tetragonal BeTe (P42/mnm)
functional: GGA-PBEsol
calculated band gap Eg: 1.84 eV
observed: BeTe (zincblende, F-43m): band gap = 2.7 eV

orthorhombic MgCd2SSe2 (Cmc21)
functional: HSE
calculated band gap Eg: 2.41 eV

Li2CaSi (F-43m)
functional: PBE0
calculated band gap Eg: 1.20 eV

hexagonal ordered Si0.5Ge0.5 (P63mc)
functional: GLLB-SC
calculated band gap Eg: 0.91 eV
observed: Si0.5Ge0.5 (alloy, amorphous): optical gap = 1.43 eV (film, hydrogenated a-Si,Ge:H, about 50 at.% Ge, magnetron sputtered, Tauc plot)